Calculated properties

crystal & space group & system & theory & remark & result & expt. \\
\hline
ordered Ta$_{0.5}$Nb$_{0.5}$NiSi & Pmn2$_1$, orthorhombic & at p = 16 GPa & HISS & - & density of states within about 0.4 eV of the Fermi level 0.342 states/eV per atom & - \\
Chevrel-phase Mo$_3$S$_4$ & - & +1.5% [11$\bar{2}$0]/[0001] shear strain & MACE-MPA-0 (machine-learned potential) & - & energy relative to the unstrained cell 0.266 meV/atom; shear stress 0.307 GPa & - \\
ZnPb2Sn2Te5 & R3m & - & hybrid DFT (HSE06) & - & computed band gap 0.0 eV & - \\
ZnNi$_2$Ti & P4/mmm, tetragonal & - & hybrid DFT (HSE06) & - & volume 13 Å³/atom & - \\
La5ScP6 & C2/m & - & DFT (r2SCAN) & - & density of states within about 0.4 eV of the Fermi level 0.109 states/eV per atom & - \\
Bi2AlS4I & C2/m & +2% biaxial strain in the (001) plane & TM & - & onset of strong absorption (10 per μm) 2.413 eV; reflectance at 589 nm 34.17 %; refractive index at 589 nm 3.807; extinction coefficient at 589 nm 0.162; refractive index at 193 nm 1.537; extinction coefficient at 193 nm 1.360 & - \\
Zn$_4$RbP$_3$ & R$\bar{3}$m, rhombohedral & - & DFT-PBEsol & - & elastic constant C33 87.87 GPa; elastic constant C44 25.99 GPa; Poisson's ratio (Hill average) 0.248; longitudinal speed of sound in a polycrystal 4.720 km/s; transverse speed of sound in a polycrystal 2.734 km/s; elastic Debye temperature 332.4 K & - \\
Sn$_2$GeTe$_6$ & R$\bar{3}$, rhombohedral & - & r²SCAN+rVV10 & - & energy of formation -0.1 eV/atom & - \\
chalcopyrite InAgS$_2$ & - & - & DFT (LDA) & - & computed smallest direct gap 0.229 eV & band gap = 1.9 eV (chalcopyrite) \\
Al$_3$Y$_2$Si$_2$ & C2/m, monoclinic & - & DFT (LDA) & - & density of states within about 0.2 eV of the Fermi level 0.301 states/eV per atom & - \\
NiSi & Pmmn, orthorhombic & - & SevenNet-l3i5 (machine-learned potential) & doubtful: it relaxed to a cell whose proportions differ from the given one's by over 8% & volume 12 Å³/atom & NiSi (Pnma): volume = 12.10 Å³/atom (diffraction) \\
SnPt2S2Se4 & P3m1 & - & HSE06+D3(BJ) & doubtful & computed smallest direct gap 1.445 eV & - \\